Calculated properties

With r2SCAN+rVV10+SOC, we obtain for Pb(Ir) in A15 Cr3Ir (1 out of 8) a DOS within ~0.4 eV of EF of 1.190 states/eV per atom.
Calculations on Al1 In3 N2 P2 [Cm] with LDA yield a DOS within ~0.4 eV of EF of 0.073 states/eV per atom.
Calculations on Gd2 O7 Sn2 [Fd-3m] with SCAN+rVV10 yield a maximum local spin moment of 6.831 Bohr magnetons. As measured, Gd2 O7 Sn2 (Fd-3m) has an ordered moment of 6 μB (pyrochlore, for Gd, 0.1 K, powder neutron diffraction).
With HISS+SOC, we obtain for Mo1 S6 Te4 W4 [Cm] a computed direct band gap of 1.459 eV and a hole effective mass mh* harmonically averaged over directions of 0.825 m0.
Calculations on the Ca1 Mn2 Sb2(11-20) surface [P-3m1] (4.2 Å slab) with PBEsol (remark: not the ground state) yield an average nearest-neighbor distance of 2.691 Å, a film thickness measured between the outermost atomic centers of 2.616 Å and a minimum interatomic distance of 2.584 Å.
Calculations on a (110) film of MoNi2Zn (about 7 Å thick, with W for the outermost Mo) with LDA yield a DOS within ~0.2 eV of EF of 0.683 states/eV per atom.
Calculations on neutral Li(i) in F6 Li1 Ru1 [P312] (24-atom host supercell) with r²SCAN yield a total spin magnetic moment of the cell of 8 Bohr magnetons and a maximum local spin moment of 1.981 Bohr magnetons.
With PBEsol, we obtain for Ba1 Cs2 F2 Sr1 Te2 [P4mm] (remark: doubtful: the cell and its end members may not have kept one structure) an energy of mixing ΔE_mix (reference states: CsBaTeF and CsSrTeF, both in space group P4/nmm) of 3.983 meV atom⁻¹.
With LDA, we obtain for Pb(In) (8-fold site) in In3 La3 Zn8 [C2/m] (1 out of 6) a DOS within ~0.4 eV of EF of 0.509 states/eV per atom.
With PET-OMAD-S (machine-learned potential), we obtain for As2 S6 Sr1 [P-31m] an arithmetic mean of the Voigt and Reuss shear moduli of 16.85 GPa, a polycrystalline Young's modulus (Hill) of 45.37 GPa, a second-order elastic constant C11 of 90.15 GPa, a second-order elastic constant C12 of 53.00 GPa, a second-order elastic constant C13 of 29.69 GPa and a second-order elastic constant C33 of 58.26 GPa.
Calculations on La2 Mg1 Zn3 [P4/mmm] with HSE06 (remark: doubtful: it relaxed to a cell whose proportions differ from the given one's by over 8%) yield an average volume per atom of 24.3 Å3/atom.
Calculations on neutral Se(Pb) in Pb1 Se1 [P-3m1] (Pb-rich limit, 36-atom supercell) with PBEsol (remark: doubtful: the cell's symmetry or starting geometry may have kept it from a lower structure) yield a formation energy of 3.23 eV.
With PBEsol, we obtain for the (101) surface of Mg4GaSn [P4/mmm] (7.6 Å film) a surface energy of 0.61 J m⁻².
With SOGGA, we obtain for a (0001)-oriented slab of Ga2 Mn2 Si1 (thickness ≈ 10 Å, indices referred to the ordered cell, In substituted for the outermost Ga) an electron work function of 4.34 eV.
Calculations on the Au2 In1 Sn1(100) surface [Pmmn] (6.4 Å slab) with HSE06 (remark: doubtful) yield a DOS within ~0.2 eV of EF of 0.399 states/eV per atom.
With HSE06, we obtain for the C1 Ge1 Si8(11-20) surface [R3m] (7.4 Å slab) (remark: doubtful: it includes the strain energy of another functional's geometry) a surface energy of 1.20 J m⁻².
Calculations on neutral Vac(Si) in Ca1 Pt3 Si1 [I4mm] (25-atom host supercell, chemical potentials taken from the elemental phases) with r²SCAN yield a formation energy of 3.69 eV.
Calculations on a neutral Rh vacancy in Hf4RhAu [P4/mmm] (24-atom cell) with r²SCAN yield a DOS within ~0.4 eV of EF of 0.575 states/eV per atom.
Calculations on Ag2 Au1 In1 [I-4m2] with WC yield a DOS within ~0.2 eV of EF of 0.283 states/eV per atom and an average vF of 13.12 10⁵ m/s.
With N12, we obtain for neutral O(i) in B1 Ba1 P1 Ru2 [I4mm] (25-atom host supercell, chemical potentials taken from the elemental phases) (remark: doubtful: it includes the strain energy of another functional's geometry) a formation energy of -3.55 eV.
Calculations on Cs1 K1 O1 [C2/m] with r²SCAN (remark: doubtful: it relaxed to a cell whose proportions differ from the given one's by over 8%) yield a frequency of the lowest Γ-point optical mode (negative values denote imaginary frequencies) of 51.53 cm⁻¹.
With HSE06, we obtain for Be2 Hg1 Se4 Zn1 [Cm] a computed band gap Eg of 2.06 eV.
Calculations on Mg2 O4 Zr1 [C2/m] with PBEsol yield a conduction-band effective mass of 0.73 m0.
Calculations on the Na1 O6 Pb2 Ru1(001) surface [P2_1/c] (16.1 Å slab) with LDA (remark: doubtful) yield an electron work function of 4.41 eV.
With mBEEF, we obtain for the (100) surface of Co2Pt [Pnma] (10.3 Å film) an electron work function of 4.72 eV.
With PBEsol, we obtain for the Nb1 Ni3(0001) surface [P6_3/mmc] (4.3 Å slab) an electron work function of 4.99 eV.
With r2SCAN+D3(BJ), we obtain for TaWS4 [Pmma] a ΔHf of -1.13 eV per atom.
Calculations on Bi1 Br6 K1 Na2 [R3] with r²SCAN yield a computed largest energy gap near the Fermi level of 4.019 eV and a computed energy gap between occupied and unoccupied states of 4.019 eV.
Calculations on Sb substituting for Se (site 1 of 3) in MgCu2SiSe4 [Pmn21] (1 in 16) with HSE06 yield an energy of substitution of 2.22 eV.
With HSE06+D3(BJ), we obtain for Hf1 S2 Se4 Zr2 [Cm] a computed band gap Eg of 1.20 eV.
With HSE06, we obtain for the (101) surface of YHf2Rh3 [P4/mmm] (9.2 Å film) an electron work function of 3.46 eV.
With HSE06, we obtain for Ge1 La1 Pt2 [Pnma] (remark: doubtful: it includes the strain energy of another functional's geometry) a ΔHf of -1.15 eV per atom.